When Rb2AgVS4 (Fddd) is measured, the volume is 28.16 Å³/atom (diffraction). PBE predicts that Rb2AgVS4 in No. 70 has a volume of 29.8 Å³ per atom.

rVV10 predicts that Mn2Mo3O8 in P63mc has an E_form of -1.96 eV per atom.